According to optB86b-vdW, PbBi2O4 (R-3m, rhombohedral) has a theoretical ΔE (lowest direct gap − fundamental gap, free-standing 1L) of 0.12 eV, a monolayer ionization potential of 4.41 eV, a vacuum-level shift from one side of a freestanding layer to the other of 0.00 eV, a theoretical band gap shift of the free-standing single layer relative to the bulk of 0.41 eV and an isolated-layer net areal moment density m/A of 0 μB per nm². According to r²SCAN+rVV10, Ba4Ga6As12Te (I-43m, cubic) has a density of 5.83 g/cm3, an E_hull (compound itself excluded from the hull) of 196 meV atom⁻¹ and an E_coh of 3.49 eV per atom. At the DFT (r2SCAN) level, Ba4Nd2Cu5TaO14 (P4/mmm, tetragonal) shows a heat of formation of -2.39 eV per atom. As measured, HfN (Fm-3m) has a volume of 11.53 Å³/atom (diffraction) and a formation enthalpy of -88.2 kcal/mol (B1, 298 K). At the RPBE level, rock-salt HfN (Fm-3m, cubic) (compare: structure) shows a V_RPBE of 11.96 Å3/atom and a formation energy computed using the RPBE functional of -1.464 eV per atom. According to DFT (r2SCAN), Pd38Zn6As (Amm2) (remark: the magnetic order is undecided) has a magnetic moment of 0.13 μ_B/atom. At the DFT (r2SCAN) level, the (100) LaCoGa surface (C2/m, monoclinic) shows a WF of 3.06 eV. At the hybrid DFT (HSE06) level, ordered GaSb0.5P0.5 (I-42d, tetragonal) shows a V/N of 24.2 Å3/atom. At the hybrid DFT (HSE06) level, ordered Ga1.5Al0.5O3 (P-1, triclinic) shows a V/N of 10.2 Å3/atom. According to DFT (r2SCAN), Mg2CdZn2S5 (P21) has a heat of formation of -1.21 eV per atom. At the r²SCAN+rVV10 level, ZnIn2SnN4 (Pmn21) shows a theoretical VBM–CBM gap of 0.25 eV. At the r²SCAN+U level, Mn8WSi15O40 (P-1, triclinic) shows a density of 4.40 g/cm3 and an E_hull (compound itself excluded from the hull) of 80 meV atom⁻¹. According to TASK, La3InO6 (Cmc21) has an excess of the minimum direct energy gap over E_g (DFT, TASK functional) of 0.10 eV. According to DFT (r2SCAN), the (001) Ba3Y2O5F2 surface (I4/mmm, tetragonal) has an ionisation energy of 4.17 eV. According to BEEF-vdW, AlGe8 (C2/m, monoclinic) (compare: elements) has a BEEF-vdW formation energy of 0.033 eV per atom and a BEEF-vdW ensemble standard deviation of the formation energy of 0.032 eV per atom. According to DFT (r2SCAN), ScGa3Al2 (P-4m2, tetragonal) has a density of 4.74 g/cm3, an E_hull (compound itself excluded from the hull) of 111 meV atom⁻¹, an E_coh of 3.52 eV per atom and a DOS(E_F) of 0.54 per eV per atom. At the DFT (r2SCAN) level, NdBN3H3 (P6_3/m, hexagonal) shows an incompressibility of 52 GPa. According to hybrid DFT (HSE06), MgBe2Te3 (Cmc2_1, orthorhombic) has a V/N of 25.6 Å3/atom. At the hybrid DFT (HSE06) level, Cu2Ga2W3MoO16 (Pc) shows a theoretical VBM–CBM gap of 1.80 eV. At the r²SCAN+U+rVV10 level, Fe(NO3)2 (P2_1/c, monoclinic) shows a maximum local magnetic moment of 3.49 μB, a μ_0M_s of 0.00 T and an energy by which FM order is favored over the best competing order of -1 meV per magnetic atom. At the DFT (r2SCAN) level, Cu2CdGeSe2S2 (C2) shows a magnetic moment of 0.00 μ_B/atom. According to r²SCAN+rVV10, La8CoNi3 (Pm, monoclinic) has a heat of formation of -0.16 eV per atom. According to r²SCAN+D4, the (0001) YZnC6 surface (P6/mmm, hexagonal) has a specific surface energy of 0.20 J/m^2. At the r²SCAN, against HSE06's band edges level, interstitial H in Cs2AgScI6 (I4/m) shows a donor transition level below the conduction band minimum of 1.15 eV, a defect acceptor level above the valence band edge of 1.89 eV, a depth of the defect's deepest level from the nearer band edge of 1.15 eV and an E_f(H_i⁺, E_F = E_VBM) of 0.41 eV. At the r²SCAN+U level, HfV4O6 (Pnma, orthorhombic) shows a V/N of 11.0 Å3/atom. At the DFT (r2SCAN) level, Hf4Sn2N3 (P-3m1, trigonal) shows a density of 11.98 g/cm3, an E_coh of 6.42 eV per atom and a DOS(E_F) of 0.369 per eV per atom. According to DFT (r2SCAN), Pd2ZnSi (Fm-3m) has a density of 9.23 g/cm3, an E_hull (compound itself excluded from the hull) of 96 meV atom⁻¹, an E_coh of 4.03 eV per atom and a DOS(E_F) of 0.38 per eV per atom. At the DFT (r2SCAN) level, HoMoO4Cl (C2/m) shows a density of 5.03 g/cm3 and an E_hull (compound itself excluded from the hull) of -35 meV atom⁻¹. According to DFT (r2SCAN), CaRu2Ge2 (I4/mmm, tetragonal) has a V/N of 18.1 Å3/atom. According to DFT (r2SCAN), VCoAs (F-43m, cubic) has a density of 7.35 g/cm3, an E_hull (compound itself excluded from the hull) of 69 meV atom⁻¹, an E_coh of 4.46 eV per atom and a DOS(E_F) of 0.80 per eV per atom. According to r²SCAN+rVV10, the (10-1) MgWN2 surface (P2_1/m, monoclinic) has a WF of 3.54 eV. At the hybrid DFT (HSE06) level, Bi8In3IrTa4O27S (P1, triclinic) shows a magnetic moment of 0.00 μ_B/atom. At the DFT (r2SCAN) level, the (1-10) Sn7Nb12O44 surface (P-1, triclinic) shows a specific surface energy of 1.12 J/m^2.